Computed values

| Compound | Space group | System | Method | Remark | Result | expt. |
|---|---|---|---|---|---|---|
| rock-salt ZnO | Fm-3m | -0.75% uniaxial strain along [001] | GW (G0W0 from HSE06) | - | calculated band gap 3.20 eV | unstrained ZnO (phase not stated): band gap = 3.35 eV (bulk, listed as optical band gap) |
| BiCa₂IO₆ | R3 | - | PBEsol | - | static dielectric constant 26.5 | - |
| SnBa₄SiSe₈ | Pm | at the lattice parameters of Ba₄SnSiS₈ | PBEsol | without LO-TO splitting | highest zone-center phonon frequency 440 cm⁻¹ | - |
| SnSiGe₃O₉ | C2 | - | MACE-MPA-0 (machine-learned potential) | - | highest zone-centre vibration of the computed cell 864.1 cm⁻¹ | - |
| HfTiNi4 | F-43m | - | MS1 | - | formation energy -0.45 eV per atom | - |
| MgZr3Au2NiAl2 | Amm2 | - | HSE06 | - | calculated band gap 0.00 eV | - |
| Mg₃SrGe₂ | Pn-3m | - | OFR2 | - | volume 25.7 Å³ per atom | - |
| Ti₂ZrHfN₄ | Pmm2 | - | r²SCAN | - | density of states within about 0.2 eV of the Fermi level 0.275 states/eV per atom | - |
| tungsten(IV) telluride (WTe₂) | P-6m2 | - | rev-vdW-DF2 | - | highest zone-centre vibration of the computed cell 237.7 cm⁻¹ | - |
| AlIr₂ZrY | I-4m2 | uniaxial [001] strain of +1.2% | PBEsol | without LO-TO splitting | highest zone-center phonon frequency 343 cm⁻¹ | - |
| TiAl3-type Pd₃V | - | - | WC | - | net magnetic moment 0.13 μB per atom | - |
| WPbF₆ | R-3 | - | optB86b-vdW | - | density of states within about 0.2 eV of the Fermi level 1.822 states/eV per atom | - |
| SrBiSbSnO₆ | R3 | - | TASK | - | hole mass (harmonic mean over directions) 3.774 m_e | - |
| Ti3Pd5 | P4/mmm | +1.5% biaxial strain in the (001) plane | WC | - | density of states within about 0.2 eV of the Fermi level 0.667 states/eV per atom | - |
| scandium sesquitelluride (Sc₂Te₃) | C2/c | - | PBEsol | without LO-TO splitting | highest zone-center phonon frequency 253 cm⁻¹ | - |
| tantalum monosulfide (TaS) | Cm | - | r2SCAN+rVV10 | - | volume 16.2 Å³ per atom | - |
| fluorite-type platinum dialuminide | Fm-3m | uniaxial [001] strain of -1.2% | LAK | - | volume 17.3 Å³ per atom | unstrained PtAl2 (Fm-3m): volume = 17.20 Å³/atom (diffraction) |
| LuCsS₂O₈ | P-3m1 | - | EV93 | - | mean electron effective mass 0.62 electron masses | - |
| Ga₂TeS | R3m | at 2 gigapascals | LDA | - | calculated band gap 0.41 eV | - |
| PbMgCs₂Te₄ | I-42m | - | PET-OMat-S (machine-learned potential) | - | shear modulus (Hill average) 4.93 GPa; Young's modulus (Hill average) 13.11 GPa; elastic constant C11 21.70 GPa; elastic constant C12 8.67 GPa; elastic constant C13 5.26 GPa; elastic constant C33 35.70 GPa | - |
| Zr₂Pd | I4/mcm | - | BEEF-vdW | - | lowest optical phonon at the zone centre (negative if imaginary) 94.17 cm⁻¹ | - |
| AlGa₆P₃As₄ | R3m | - | HISS | - | calculated smallest direct gap 2.130 eV | - |
| CuPtMo₆ | Pm-3 | - | LDA | - | density of states within about 0.2 eV of the Fermi level 0.844 states/eV per atom | - |
| AuNi₂Pt₃ | P4/mmm | at 2.5 gigapascals | SevenNet-0 (machine-learned potential) | - | lowest optical phonon at the zone centre (negative if imaginary) 35.80 cm⁻¹ | - |
| Al₄In₃P₇ | R3m | - | SOGGA11 | - | calculated band gap 0.76 eV | - |
| Tl2SeSO5 | P1 | - | PBEsol | - | static dielectric constant 16.9 | - |
| GaAlO3 | P21/m | - | optB88-vdW | - | formation energy -2.68 eV per atom | - |
| AlGa₂P₂Sb | I-4m2 | - | SCAN | - | volume 22.8 Å³ per atom | - |
| kusachiite (bismuth cuprate) | - | - | r²SCAN | not the ground state; without LO-TO splitting | highest zone-center phonon frequency 585 cm⁻¹ | Bi2CuO4 (P4/ncc): highest zone-centre phonon = 589 cm⁻¹ (film, 700 nm, 295 K, Raman) |
| Zn₅S₃Te₂ | C2 | - | r2SCAN+SOC | - | calculated smallest direct gap 1.852 eV | - |
| paramelaconite (Cu₄O₃) | - | - | HSE06 | - | largest spin moment on one atom 0.726 μB | ordered moment = 0.46 μB (for Cu, on Cu²⁺, the only magnetic site, by neutron diffraction, on a natural single crystal) |
| PbCaF4 | P4/mmm | - | WC | - | hole mass (harmonic mean over directions) 2.297 m_e | - |